First-principles data

r²SCANh run on high-temperature GeS2 finished: heat of formation = -0.42 eV atom⁻¹ [experiment: formation enthalpy = -125 kJ/mol (at 298 K, by fluorine bomb calorimetry)]